Calculated properties

Calculations on BeZn6Se7 in R3m with hybrid DFT (HSE06) yield a calculated minimum vertical band gap of 2.548 eV, a mh* (harmonic average over directions) of 0.348 m₀, a Voigt–Reuss–Hill shear modulus of 30.83 GPa, an E_Hill of 79.74 GPa, a stiffness matrix element C11 of 110.0 GPa and a stiffness matrix element C12 of 43.41 GPa.
Calculations on Ge2 Te4 Ti1 in C2/m with GAM yield an E_f of -0.04 eV per atom.
With DFT (r2SCAN), we obtain for BaSrNH in Cm a calculated minimum vertical band gap of 2.174 eV.
Calculations on Pd3 S1 Se4 Te1 in P3m1 with HSE06+D3(BJ) yield an electronic DOS in a window of about ±0.2 eV centered on the Fermi energy of 0.310 states/eV per atom.
Calculations on Sc2 Si1 Te5 Y3 in C2/m (ε_biax = +0.8% in the (010) plane) with DFT (LDA) yield a calculated electronic band gap of 0.00 eV.
With DFT-PBEsol, we obtain for Nb1 Ni4 in R-3m a bulk elastic modulus of 199 GPa.
With DFT-PBEsol, we obtain for Mo1 O6 Pb3 in C2/m (ε_biax = -2% in the (001) plane) a volume per atom of 14.9 A^3/atom.
Calculations on Ir3 Pt1 Si4 Zr2 in P-4m2 with DFT (r2SCAN) yield an E_f of -0.99 eV per atom.
Calculations on Ga2Al4P5As in P3m1 (-3% biaxial strain in the (0001) plane) with PET-OMAD-S (machine-learned potential) yield a volume per atom of 19.9 A^3/atom.
Calculations on Lu2 Ni2 Zn1 in Immm (uniaxial strain ε = -1.5% along [100]) with HISS yield a calculated electronic band gap of 0.00 eV.
With DFT (r2SCAN), we obtain for Cs2Ca2H2Cl3F in Cmcm an E_f of -2.08 eV per atom.
Calculations on Bi2 S4 Sr1 in Cmcm with MACE-MPA-0+D3(BJ) (machine-learned potential) yield a softest optical mode frequency at q = 0 (negative if unstable) of -48.34 cm-1.
Calculations on Cd3Hg2ZnSe6 in P3m1 with hybrid DFT (HSE06) yield a calculated minimum vertical band gap of 0.735 eV.
Calculations on Ir1 Ni2 Pt1 Sc2 in P1 with DFT-PBEsol yield an E_f of -0.74 eV per atom.
With DFT-PBEsol, we obtain for Co5 Zr1 in F-43m a softest optical mode frequency at q = 0 (negative if unstable) of 118.8 cm-1.
With vdW-DF-C09, we obtain for Br6 Ca1 Cu1 in R-3 an electronic DOS in a window of about ±0.2 eV centered on the Fermi energy of 1.191 states/eV per atom.
Calculations on Ag1 Al1 Ba1 F6 in P312 (at 1.5 GPa) with HSEsol yield a calculated minimum vertical band gap of 4.978 eV and a 50th-percentile optical transition energy of 16.47 eV.
With DFT-PBEsol, we obtain for Mg7 Mn1 O8 in P4/mmm a net magnetic moment μ of 0.31 μ_B/atom.
With RPA@r²SCAN, we obtain for Ge1 O4 Ru1 in Cmmm an E_f of -1.34 eV per atom.
With BEEF-vdW, we obtain for C1 Co1 Pd1 Y2 in P4/mmm (ε_biax = +2% in the (001) plane) an electronic DOS in a window of about ±0.2 eV centered on the Fermi energy of 0.501 states/eV per atom, an energy difference ΔE with respect to the unstrained lattice of 10.50 meV per atom and an average in-plane stress (σxx + σyy)/2 (tensile > 0) of 4.571 GPa.
With DFT (r2SCAN), we obtain for Al3 As4 B1 in Cm (remark: doubtful: two programs disagree under PBEsol) a volume per atom of 20.5 A^3/atom.
With WC, we obtain for I4 Na2 Sn1 in Cmmm a me* of 0.44 m₀.
With DFT (LDA), we obtain for KNbS2 in P-6m2 a mh* (harmonic average over directions) of 0.469 m₀.
With DFT (r2SCAN), we obtain for Pd1 Ru3 V8 in P4/mmm (remark: doubtful) a Voigt–Reuss–Hill shear modulus of 101.0 GPa, an E_Hill of 263.2 GPa, a stiffness matrix element C11 of 379.9 GPa, a stiffness matrix element C12 of 154.8 GPa, a stiffness matrix element C13 of 153.1 GPa and a stiffness matrix element C33 of 332.8 GPa.
Calculations on Nb3 Ni8 Ta1 in P3m1 (ε_biax = -0.5% in the (10-10) plane) with DFT-PBEsol yield an electronic DOS in a window of about ±0.4 eV centered on the Fermi energy of 1.299 states/eV per atom, an energy difference ΔE with respect to the unstrained lattice of 0.849 meV per atom and an average in-plane stress (σxx + σyy)/2 (tensile > 0) of -2.057 GPa.
With HSE06+D3, we obtain for C6H12N2O8 in P-1 (at 4 GPa) a volume per atom of 7.5 A^3/atom. Experimentally, C6H12N2O8 (P-1) at ambient pressure has a volume of 8.99 Å³/atom (120 K, diffraction).
Calculations on A15 Nb3Si with MN15-L yield an electronic DOS in a window of about ±0.2 eV centered on the Fermi energy of 1.266 states/eV per atom.
Calculations on In2Al2NAs3 in Pmm2 (+2% uniaxial strain along [001]) with DFT (r2SCAN) yield a lattice parameter along the a axis of 3.974 Å, a unit-cell edge length b of 7.859 Å, a unit-cell parameter c of 5.581 Å, a D_calc of 4.976 g/cm3, an average distance from each atom to its closest neighbor of 2.260 Å and a shortest Al–neighbor distance in the first coordination shell of 1.908 Å.
Calculations on Ag1 In1 Sn2 Te4 in P2/m with rMS-RPBEl (remark: doubtful: it includes the strain energy of another functional's geometry) yield an E_f of -0.21 eV per atom.
With HSE12s, we obtain for As1 Au1 Cu2 Se4 in P-42m a calculated electronic band gap of 0.00 eV.
With DFT-PBEsol, we obtain for Sc2SbSe in R-3m (-2.4% biaxial strain in the (11-20) plane) an electronic DOS in a window of about ±0.2 eV centered on the Fermi energy of 0.474 states/eV per atom, a Fermi velocity averaged over the Fermi surface of 4.910 10⁵ m/s, an energy difference ΔE with respect to the unstrained lattice of 12.66 meV per atom and an average in-plane stress (σxx + σyy)/2 (tensile > 0) of -3.996 GPa.
Calculations on As2 Bi1 Li12 P1 in Imm2 (uniaxial strain ε = -3.6% along [010]) with PBEsol+D3(BJ) yield a calculated electronic band gap of 0.32 eV.